In the lab, Ag (Fm-3m) shows a bulk modulus of 101 GPa. Calculations on silver with SCC-DFTB (tight binding) yield an incompressibility of 106 GPa.
Calculations on InGa2N2Sb (Imm2) with DFT (PBEsol) yield an incompressibility of 93 GPa.
Calculations on Sc₂V₂PtCu (P4/mmm) with PET-OMat-S (machine-learned potential) yield an incompressibility of 96 GPa.
Calculations on Zr₄HfCN₄ (R3m) with MACE-MPA-0 (machine-learned potential) yield an incompressibility of 260 GPa.